DFT results

Within r²SCAN+U, MnWO₄ (manganese tungstate) [P2/c] is found to have a maximum on-site magnetic moment of 4.18 μ_B, a magnetization of 0.00 T and a magnetic energy difference ΔE = E_other − E_FM (lowest-energy other order) of -6 meV per magnetic atom. Measurements on it find an ordered moment of 4.5 μB (wolframite, monoclinic P2/c, for Mn, 9 K, neutron diffraction).